Crystal, Symmetry, Case, Functional, Remark, Result, experimental value
lanthanum scandium iron oxide La₂ScFeO₆, P-6m2, -, GGA-PBE, not the ground state, unit-cell edge length a 3.815 angstrom; unit-cell edge length c 11.77 angstrom; density 5.313 g/cm3; mean distance to the closest neighbouring atom 2.083 angstrom; shortest interatomic contact 1.839 angstrom, -
LiH, I4/mmm, "Mn substituting for Li, under -1% of biaxial strain in the (001) plane, 1 in 27", GGA-PBEsol, -, unit-cell edge length a 2.781 angstrom; unit-cell edge length c 3.957 angstrom; mean dopant–neighbour distance over the 6 closest atoms 1.720 angstrom; ΔV_atom/V_atom -0.637 %, -
strontium tin sulfide Sr₂SnS₄, Ama2, "Cl_S defect (5-fold site), 6.25% Cl-doped", GGA-PBEsol, -, unit-cell edge length a 9.922 angstrom; unit cell dimension b 10.31 angstrom; unit-cell edge length c 7.300 angstrom; mean distance between the dopant and the closest atom 2.906 angstrom; ΔV_atom/V_atom 1.576 %, -
BrPbS₂Sb, C2/m, "Cl_S defect (4-fold site), 1/12 substitution", r²SCAN, -, unit-cell edge length a 13.69 angstrom; unit cell dimension b 4.245 angstrom; unit-cell edge length c 10.33 angstrom; mean dopant–neighbour distance over the 4 closest atoms 3.014 angstrom; ΔV_atom/V_atom 3.262 %, -
α-quartz-type beryllium fluoride, -, -, r²SCAN, doubtful: two programs disagree under PBEsol, unit-cell edge length a 4.669 angstrom, "a = 4.75, c = 5.188 Å (quartz type)"
ordered Sn₀.₁Si₀.₄Ge₀.₅, R3m, -, GGA-PBEsol, -, unit-cell edge length a 3.990 angstrom; unit-cell edge length c 49.10 angstrom, -
In₂O₃ (indium oxide), Pbcn, "Ga_In defect, 12.5% Ga-doped", GGA-PBEsol, -, unit-cell edge length a 7.921 angstrom; unit cell dimension b 5.454 angstrom; unit-cell edge length c 5.550 angstrom; mean dopant–neighbour distance over the 6 closest atoms 2.049 angstrom; ΔV_atom/V_atom -3.180 %, -
PtNiGeSi, Pmc21, -, GGA-PBE, -, unit-cell edge length a 3.524 angstrom; unit cell dimension b 5.954 angstrom; unit-cell edge length c 5.524 angstrom; density 10.16 g/cm3; mean distance to the closest neighbouring atom 2.391 angstrom; shortest interatomic contact 2.357 angstrom, -
scandium aluminum nitride ScAl₅N₆, R32, -, GGA-PBE, -, unit-cell edge length a 5.875 angstrom; unit-cell edge length c 12.74 angstrom, -
bcc molybdenum, -, "Ru_Mo defect, 1/32 substitution", GGA-PBE, -, unit-cell edge length a 3.158 angstrom; mean dopant–neighbour distance over the 8 closest atoms 2.756 angstrom; ΔV_atom/V_atom -0.362 %, -
MoSi2-type CuHf₂, -, "Zr_Hf defect, doped with 5.56% zirconium and biaxially strained by -0.8% in the (001) plane", GGA-PBEsol, -, unit-cell edge length a 3.109 angstrom; unit-cell edge length c 11.14 angstrom; mean dopant–neighbour distance over the 12 closest atoms 2.997 angstrom; ΔV_atom/V_atom 0.051 %, -
NiP, Pbca, -, GGA-PBEsol, -, unit-cell edge length a 4.795 angstrom; unit cell dimension b 6.876 angstrom; unit-cell edge length c 5.947 angstrom; density 6.075 g/cm3; mean distance to the closest neighbouring atom 2.220 angstrom; shortest interatomic contact 2.220 angstrom, "a = 4.881, b = 6.89, c = 6.05 Å (diffraction, on the paper's own axes)"
Ta4NbC5, C2/m, "W substituting for Ta (site 2 of 2), 1 in 12", r²SCAN, -, unit-cell edge length a 10.48 angstrom; unit cell dimension b 3.157 angstrom; unit-cell edge length c 7.731 angstrom; mean dopant–neighbour distance over the 6 closest atoms 2.229 angstrom; ΔV_atom/V_atom -0.442 %, -
PbSi3Ge4, P-4m2, -, GGA-PBEsol, -, unit-cell edge length a 4.036 angstrom; unit-cell edge length c 11.56 angstrom, -
Zn2HgSeTe2, I-4m2, -, GGA-PBEsol, -, unit-cell edge length a 4.282 angstrom; unit-cell edge length c 18.25 angstrom, -
indium copper oxide InCu₃O₂, R-3m, -, GGA-PBEsol, doubtful, unit-cell edge length a 5.745 angstrom, -